DFT results

HSE06 run on tetragonal AgLiCdSiSe₄ [No. 82] finished: computed band gap = 2.11 eV
HSE06 run on monoclinic Al₅NAs₃Sb [No. 8] finished: density of states within about 0.2 eV of the Fermi level = 0.021 states/eV per atom
r²SCAN run on tetragonal Sr₃Ru₂O₇ (SRO327) [No. 139], -2.4% biaxial strain in the (001) plane, other dimensions held finished: density of states within about 0.4 eV of the Fermi level = 0.248 states/eV per atom, spin polarisation near the Fermi level = -73.60 %, largest spin moment on one atom = 1.399 μB, energy relative to the unstrained cell = 21.30 meV/atom, mean in-plane stress, positive in tension = -10.62 GPa
MACE-MPA-0 (machine-learned potential) run on monoclinic Y₃GeS₂ [No. 15] finished: shear modulus (Hill average) = 51.97 GPa, Young's modulus (Hill average) = 127.1 GPa, Poisson's ratio (Hill average) = 0.223, longitudinal speed of sound in a polycrystal = 5.445 km/s, transverse speed of sound in a polycrystal = 3.253 km/s, elastic Debye temperature = 378.3 K
SOGGA run on Mn5Fe2Co3 [P4/mmm] (remark: doubtful: the average over energy may be far from the value at the Fermi level itself, and can even change the other way) finished: density of states within about 0.2 eV of the Fermi level = 0.966 states/eV per atom
SOGGA run on Sr2CuMnO3Se [P4/nmm] finished: formation energy = -1.93 eV/atom
r²SCAN run on monoclinic TiCoB₂ [No. 14] finished: density = 5.866 g/cm³, mean distance to the nearest neighbour = 1.944 Å, lattice constant a = 5.821 Å, lattice constant b = 4.302 Å, lattice constant c = 5.807 Å, β of the conventional cell = 90.48 °
EAM (force field) run on tetragonal CoNi₅Cu₄ [No. 123], -0.8% uniaxial strain along [100] finished: volume = 11.2 Å³/atom
PBEsol run on tetragonal HfPt₂NiGe₂ [No. 115] finished: density of states within about 0.2 eV of the Fermi level = 0.557 states/eV per atom
r2SCAN+D3(BJ) run on monoclinic C₂₈H₂₀N₂O₄ [No. 15], at 3 GPa (remark: doubtful: two programs disagree under rVV10) finished: lattice constant b = 5.278 Å [experimental value: C28H20N2O4 (C2/c): a = 23.385, b = 5.364, c = 17.487 Å (single crystal, 123 K, single-crystal X-ray diffraction, on the paper's own axes)]
PBEsol run on tetragonal MnGaGe [No. 129], spins alternating (100) planes finished: volume = 15.0 Å³/atom
Stillinger-Weber (force field) run on rhombohedral Cd₅Zn₂S₆Se [No. 160] finished: lowest optical phonon at the zone centre (negative if imaginary) = 37.29 cm⁻¹
HSE06 run on orthorhombic Ca₂Al₂O₅ (C2A) [No. 46] finished: volume = 11.3 Å³/atom
PBEsol run on Pb2CdSnSe4 [P3m1] finished: volume = 34.3 Å³/atom
r²SCAN run on orthorhombic RhNiPt₂Al₄ [No. 44], -2.4% uniaxial strain along [010] finished: density of states within about 0.4 eV of the Fermi level = 0.405 states/eV per atom
HSE06 run on alpha-nickel(II) molybdate [No. 12], +2.4% biaxial strain in the (100) plane finished: volume = 12.5 Å³/atom
r2SCAN+rVV10 run on monoclinic Co₂Pt₂Ni₃ [No. 8] finished: density of states within about 0.2 eV of the Fermi level = 0.870 states/eV per atom, spin polarisation near the Fermi level = -67.86 %, largest spin moment on one atom = 2.113 μB
PBEsol run on rhombohedral NaBrF₂ [No. 166] (remark: doubtful: two programs disagree under PBEsol) finished: refractive index at 193 nm = 0.755, extinction coefficient at 193 nm = 1.925
LDA run on Mg2PdAl [P4/mmm], -3.6% uniaxial strain along [100] finished: volume = 16.3 Å³/atom
PET-OMAD-S (machine-learned potential) run on monoclinic SrLaAgSe₃ [No. 12] finished: formation energy = -1.48 eV/atom
r²SCAN run on B7As3Bi4 [R3m] finished: formation energy = 0.53 eV/atom
vdW-DF2 run on tetragonal Mg₂ZnSe₂Te [No. 119], +3.38% shear strain between [100] and [001] finished: computed band gap = 1.59 eV
M06-2X run on 3R-tungsten(IV) sulfide [No. 160], +1% uniaxial strain along [1-100] finished: computed band gap = 3.68 eV [experimental value: unstrained WS2 (3R, R3m): optical gap 2.07 eV]
PBEsol run on monoclinic Ti₃Se₄ [No. 12], at 6 GPa finished: magnetic moment = 0.00 μB/atom
PBEsol run on Ba2AgCuTe2F2 [P-4m2] finished: volume = 23.0 Å³/atom
r²SCAN run on rhombohedral CuAgSn₆ [No. 148] (remark: without LO-TO splitting) finished: highest zone-center phonon = 190 cm-1
PBEsol run on triclinic Hg₂SnGeSb₃P [No. 1], at 4 GPa finished: density of states within about 0.2 eV of the Fermi level = 0.042 states/eV per atom
r²SCAN run on tetragonal Ti₂VAu [No. 131] finished: volume = 15.6 Å³/atom
AK13 run on Sn3Pb3Se2Te4 [Cm] finished: computed smallest direct gap = 0.974 eV
DD-RSH-CAM run on rhombohedral BaMgSeSO₈ [No. 146], at 10 GPa finished: computed smallest direct gap = 9.445 eV
PBEsol run on tetragonal Hf₄CoGa [No. 124] finished: volume = 18.3 Å³/atom
PET-OMat-S (machine-learned potential) run on orthorhombic Na₃PuO₄ [No. 69], +3.6% biaxial strain in the (001) plane, other dimensions held finished: energy relative to the unstrained cell = 14.65 meV/atom, mean in-plane stress, positive in tension = 4.487 GPa